First-principles data

BaPbTa2O6 (space group P4/mmm) | MACE-MPA-0 (machine-learned potential) | atomic volume: 14 Å³/atom
Cu₃PO₄ (space group P4̄3m, No. 215) | PBEsol+D3(BJ) | atomic volume: 11 Å³/atom
Pd₇V (space group I4/mmm, No. 139), +3% biaxial strain in the (110) plane | MEAM (force field) | atomic volume: 15 Å³/atom
MgTe (space group P-3m1) | PET-OMat-S+D3(BJ) (machine-learned potential) | atomic volume: 32 Å³/atom [measured: MgTe (P63mc): volume 33.00 Å³/atom (diffraction)]
CGe₁₁Si₂ (space group R3m, No. 160) | PET-OMat-S (machine-learned potential) | atomic volume: 22 Å³/atom
Hf2CBi (space group P63/mmc) | r²SCAN | atomic volume: 18 Å³/atom
Lu₃Y₅Sb₈ (space group R3̄m, No. 166) | MACE-MPA-0 (machine-learned potential) | atomic volume: 29 Å³/atom
ordered PbS₀.₂₅Te₀.₇₅ (space group R3̄m, No. 166), +1.5% biaxial strain in the (0001) plane | PBEsol | atomic volume: 32 Å³/atom
CoTa₂W (space group R3̄m, No. 166) | r²SCAN | atomic volume: 16 Å³/atom
Hf8NiCo3 (space group P4/mmm), +0.75% biaxial strain in the (001) plane | PET-OMat-S (machine-learned potential) | atomic volume: 18 Å³/atom
Mg₂Si₂SbPAs₂ (space group P1, No. 1) | r²SCAN | atomic volume: 24 Å³/atom
Mo₄Ti₃ (space group I4/mmm, No. 139) | PBEsol | atomic volume: 16 Å³/atom